Calculated properties

Task: estimate the DFT (PBEsol) result for zinc-blende Si0.5Ge0.5 (#216).
Answer: longitudinal sound velocity vl (polycrystalline) 6.340 km/s, shear sound speed (polycrystalline) 3.801 km/s and Debye temperature from elastic constants 450.6 K

Q: What does DFT-LDA give for ordered Ge0.1Si0.9 (#160)?
A: The frequency of the lowest Γ-point optical mode (negative values denote imaginary frequencies) is 69.59 cm-1.

Q: What does DFT (PBEsol) give for MgCd2SeTe2 (#156)?
A: The atomic volume is 31.6 Å3/atom.

Task: estimate the BLYP result for MnFePd3Ni3 (#47) (1.5 GPa).
Answer: total magnetic moment per atom 1.19 Bohr magnetons per atom

Q: What does Stillinger-Weber (force field) give for ordered Zn0.5Cd0.5Se (#156) ((0001) biaxial strain, ε = +3.6%)?
A: The atomic volume is 26.2 Å3/atom.

Task: estimate the PBE+D3(BJ) result for ordered InTe0.5Se0.5 (#8) (remark: doubtful: the gap is so narrow that the bands may be inverted).
Answer: average electron effective mass 0.06 m_0

Task: estimate the PET-MAD-S 1.6 (machine-learned potential) result for MgHgS2 (P-4m2) (-2.4% biaxial strain in the (001) plane).
Answer: E(ε) − E(0) 3.921 meV atom⁻¹ and mean in-plane stress (negative in compression) -1.084 GPa

Task: estimate the GW (G₀W₀@LDA) result for ZrPtS4 (#10) (under +4.5% shear between [010] and [001]).
Answer: calculated smallest direct gap 1.377 eV

Q: What does r2SCAN meta-GGA give for zinc-blende GaAs (#216)?
A: The average electron effective mass is 0.05 m_0.
When it is measured, the electron mass is 0.067 m_e (zinc blende, literature value).

Task: estimate the r2SCAN meta-GGA result for niccolite (NiAs) (cell parameters taken from MnAs).
Answer: calculated energy gap 0.00 eV
As measured, unstrained NiAs (niccolite, P63/mmc) has a band gap of 0 eV (metallic, no gap).

Q: What does SevenNet-l3i5+D3(BJ) (machine-learned potential) give for ordered In0.75Ga0.25N (#8) ((100) biaxial strain, ε = +2.4%)?
A: The E(ε) − E(0) is 13.24 meV atom⁻¹ and the mean in-plane stress (negative in compression) is 5.811 GPa.

Task: estimate the PBE+D3(BJ) result for NbWSSe3 (#156) ((0001) biaxial strain, ε = +3%).
Answer: ε⊥ (normal to the (0001) plane) -0.996 %